First-principles data

Crystal, Space group, System, experimental value, Method, Remark, Result
In2GaSeS3, P3m1, "sheet, 1 layer", -, r2SCAN+D3(BJ), -, DOS within ~0.2 eV of E_F 0.423 states/eV per atom
PtRh, R-3m, "(10-10) face, 5.5 Å thick film", -, GGA-PBEsol, -, DOS within ~0.2 eV of E_F 1.822 states/eV per atom
ZnSiCS, R3m, "nanosheet, layer count 3", -, PBE+D3(BJ), -, DOS within ~0.2 eV of E_F 0.234 states/eV per atom
L12 ZrIr3, Pm-3m, "(111) surface, 4.6 Å film", -, GGA-PBE, -, DOS within ~0.2 eV of E_F 0.750 states/eV per atom
Ag4SrAs2, R-3m, "(10-11) face, 7.9 Å thick film", -, GGA-PBE, -, DOS within ~0.2 eV of E_F 0.316 states/eV per atom
VHfS4, P2/m, -, -, PBE+D3(BJ), -, DOS within ~0.2 eV of E_F 0.461 states/eV per atom; spin polarization near the Fermi level 87.21 %; largest single-site spin moment (m_max) 1.021 μB
orthorhombic nickel monogermanide, Pnma, -, -, r2SCAN+rVV10, -, DOS within ~0.2 eV of E_F 0.292 states/eV per atom
NiCo, Fd-3m, -, "NiCo (alloy, Fm-3m): ordered moment 1.8 μB (for Co, neutron diffuse scattering)", rev-vdW-DF2, -, DOS within ~0.2 eV of E_F 1.073 states/eV per atom; spin polarization near the Fermi level -71.65 %; largest single-site spin moment (m_max) 1.583 μB
tetragonal iron monotelluride, -, "nanosheet, thickness 1 layer", -, DFT-LDA, doubtful, DOS within ~0.2 eV of E_F 0.702 states/eV per atom; spin polarization near the Fermi level -24.68 %
Y3Ag2, -, "(100) film, about 8 Å thick", -, GGA-PBE, -, DOS within ~0.2 eV of E_F 1.345 states/eV per atom
WHfCN, P3m1, "(11-20) face, 7.4 Å thick film", -, DFT-LDA, -, DOS within ~0.2 eV of E_F 0.541 states/eV per atom
Bi2TiZr2Mg, Immm, "(100) face, 4.2 Å thick film", -, DFT-LDA, -, DOS within ~0.2 eV of E_F 1.195 states/eV per atom